First-principles data

Crystal & Space group & System & experiment & Method & Remark & Result \\
\hline
rhombohedral barium metatitanate & - & -2.4% uniaxial strain parallel to [1$\bar{1}$00] & unstrained BaTiO3 (P4mm): density 5800 kg/m³, or 5.8 g/cm³ (literature input to plate model); unstrained BaTiO3 (R3m): a = 5.657, c = 6.957 Å (diffraction) & GGA-PBE & - & a-axis lattice constant 5.668 angstrom; unit-cell edge length c 7.119 angstrom; crystal density 5.759 g/cm3; mean nearest-neighbor separation 2.055 angstrom; minimum distance from O to its nearest neighbors 1.851 angstrom; distance from oxygen to the furthest atom in its first coordination sphere 1.947 angstrom \\
Pb3Ge5 & Pm & - & - & r²SCAN & - & ΔE$_{f}$ 0.25 eV/atom \\
Ti2CGe MAX phase & P63/mmc & +1% uniaxial strain along [0001] & - & r²SCAN & - & average transverse strain -0.257 % \\
ordered W$_{0.5}$Mo$_{0.5}$N & P$\bar{3}$m1 & +1.5% uniaxial strain parallel to [0001] & - & rSCAN & - & calculated energy band gap 0.00 eV \\
ZnGa$_{6}$SiN$_{8}$ & P$\bar{4}$2m & - & - & AM05 & doubtful: it includes the strain energy of another functional's geometry & ΔE$_{f}$ -0.69 eV/atom \\
silver thioaluminate & P3m1 & +2% uniaxial strain parallel to [1$\bar{1}$00] & - & PET-MAD-S 1.6 (machine-learned potential) & - & strain-induced change in total energy 2.018 meV atom⁻¹; uniaxial stress (+ tensile, − compressive) 1.639 GPa \\
W7Mo & P-4m2 & - & - & GGA-PBE & - & N(E) within ~0.2 eV of E$_{F}$ 0.329 states/eV per atom \\
rutile WO2 & P42/mnm & - & WO2 (monoclinic, P21/c): formation enthalpy -589.5 kJ/mol, or -2.037 eV/atom (298 K) & GGA-PBE & doubtful: it includes the strain energy of another functional's geometry & ΔE$_{f}$ -1.85 eV/atom \\
B2 nickel monoaluminide & - & - & - & GGA-PBE & without LO-TO splitting & highest Γ-point phonon frequency 290 cm-1 \\
cadmium monosulfide & P6$_{3}$/mmc & - & CdS (wurtzite, P63mc): bulk modulus 62 GPa (298 K) & PET-OMAD-S (machine-learned potential) & - & B$_{0}$ 78 GPa \\
α-trisilicon tetranitride & - & (11$\bar{2}$0) plane strained biaxially by -0.5% & unstrained Si3N4 (α, P31c): a = 7.748, c = 5.618 Å (298 K), density 3.19 g/cm³ (powder, X-ray density, X-ray diffraction) & GGA-PBEsol & - & a-axis lattice constant 7.751 angstrom; unit-cell edge length c 5.607 angstrom; crystal density 3.181 g/cm3; mean nearest-neighbor separation 1.728 angstrom; minimum distance from Si to its nearest neighbors 1.721 angstrom; distance from silicon to the furthest atom in its first coordination sphere 1.749 angstrom \\
ordered Mg$_{0.2}$Zn$_{0.8}$S & R3m & - & - & GGA-PBE & - & ΔE$_{f}$ -0.92 eV/atom \\
Hf$_{2}$TiC$_{3}$ & P$\bar{3}$m1 & - & - & PET-OMAD-S (machine-learned potential) & - & B$_{0}$ 230 GPa \\
ordered Ga$_{1.5}$Al$_{0.5}$O$_{3}$ & Cm & - & - & WC & - & m$_{h}$* (harmonic average over directions) 3.361 m₀ \\
Hf$_{2}$TiNb$_{2}$N$_{5}$ & I4mm & - & - & r²SCAN & - & N(E) within ~0.2 eV of E$_{F}$ 0.358 states/eV per atom \\
tungsten(IV) sulfide & - & 2D form & - & HSE & - & calculated energy band gap 2.52 eV \\
ordered CuZnAs$_{0.25}$P$_{0.75}$ & P$\bar{4}$3m & (001) plane strained biaxially by -3% & - & GGA-PBE & - & volume 15.5 Å³/atom \\
In$_{2}$Ga$_{4}$PAs$_{5}$ & Pm & +2.4% (001) biaxial strain, out-of-plane dimension fixed & - & GGA-PBE & - & mean nearest-neighbor separation 2.514 angstrom; minimum distance from As to its nearest neighbors 2.494 angstrom; distance from arsenic to the furthest atom in its first coordination sphere 2.720 angstrom \\
Sc$_{6}$InN$_{7}$ & R$\bar{3}$m & at p = 2 GPa & - & optB88-vdW & - & volume 11.6 Å³/atom \\
Al$_{4}$NPSb$_{2}$ & R3m & - & - & MACE-MPA-0 (machine-learned potential) & - & ΔE$_{f}$ -0.24 eV/atom \\
Mo$_{6}$SnS$_{8}$ Chevrel phase & - & - & - & DFT-LDA & doubtful & N(E) within ~0.4 eV of E$_{F}$ 0.460 states/eV per atom \\
Nb$_{2}$MoN$_{3}$ & P$\bar{6}$m2 & - & - & GGA-PBE & doubtful: it includes the strain energy of another functional's geometry & ΔE$_{f}$ -0.79 eV/atom \\
Hf$_{3}$SnO$_{8}$ & Amm2 & - & - & GGA-PBEsol & - & crystal density 9.743 g/cm3; mean nearest-neighbor separation 2.042 angstrom; a-axis lattice constant 3.550 angstrom; unit-cell parameter b 7.173 angstrom; unit-cell edge length c 10.47 angstrom; Sn-site bond length averaged over the 4 nearest neighbours 2.050 angstrom \\
CuInPCl & I2$_{1}$2$_{1}$2$_{1}$ & (001) plane strained biaxially by +2% & - & GGA-PBEsol & - & volume 22.8 Å³/atom \\